Computed values

PBEsol+D3(BJ) run on Bi2Se3 (bismuth(III) selenide), atomically thin sheet finished: lowest optical phonon at the zone centre (negative if imaginary) = 43.47 cm⁻¹
MS2 run on GeOHCl [#25] finished: theoretical smallest direct gap = 1.575 eV
PBE run on ZrTi4N5 [I4/mmm] finished: volume = 10 Å³ per atom
PBEsol run on ordered ZnS0.75Se0.25 [#6] finished: mean electron effective mass = 0.15 electron masses
PBEsol run on RhCo [#166], +2% axial strain in the [1-100] direction finished: mean transverse strain = -0.500 %
r2SCAN run on Al2NP [#160], +1% axial strain in the [1-100] direction finished: energy relative to the unstrained cell = 0.764 meV/atom, uniaxial stress, positive in tension = 1.727 GPa
LDA run on ordered InSe0.75S0.25 [#156] (remark: doubtful: the gap is so narrow that the bands may be inverted) finished: hole mass (harmonic mean over directions) = 0.089 m_e
GW (G0W0@PBE) run on ordered Mg0.5Zn0.5O [#123], -3% (001) biaxial strain finished: theoretical smallest direct gap = 4.694 eV [expt.: Mg0.5Zn0.5O (alloy, P63mc): band gap 4.5 eV (film)]